DFT results

Calculations on S4Tl3V (I-43m) with r2SCAN yield a cell parameter a of 7.591 Å. In experiments on it, a = 7.497 Å (cubic).

With PBE, we obtain for inverse Heusler CoFe2Si a cell parameter a of 5.604 Å. Experiment gives it a = 5.64 Å (polycrystal, 295 K, powder X-ray diffraction).